Simulation summary

With optB88-vdW, we obtain for RbNa2TaSe4 (space group I-42m) a volume of 31.8 Å³/atom.
With r²SCAN, we obtain for Al5As2P3 (space group R3m) (-1.5% isotropic strain within the (0001) plane) a volume of 21.0 Å³/atom.
Calculations on beta-V2O5 (space group P21/m) (+2.4% biaxial strain in the (001) plane) with HSE06+D3(BJ) yield a volume of 11.4 Å³/atom. As measured, unstrained V2O5 (Pmmn) has a volume of 12.65 Å³/atom (diffraction).
With MACE-MPA-0 (machine-learned potential), we obtain for InSbO3 (space group R3m) a volume of 16.6 Å³/atom.
Calculations on Mg2Cu2Sr3P4 (space group P-3m1) with r2SCAN+SOC yield a volume of 21.8 Å³/atom.
With MS-PBEl, we obtain for L12 Pt3Ti (space group Pm-3m) (at a pressure of 8 GPa) a volume of 14.4 Å³/atom. Experiment gives Pt3Ti (Pm-3m) at ambient pressure a volume of 14.80 Å³/atom (diffraction).
Calculations on MnRh (space group Pm-3m) with HSE12s (remark: doubtful) yield a volume of 14.9 Å³/atom. When it is measured, the volume is 14.20 Å³/atom (diffraction).
Calculations on hexagonal Pd2Ge (space group P-62m) with PBEsol yield a volume of 14.7 Å³/atom.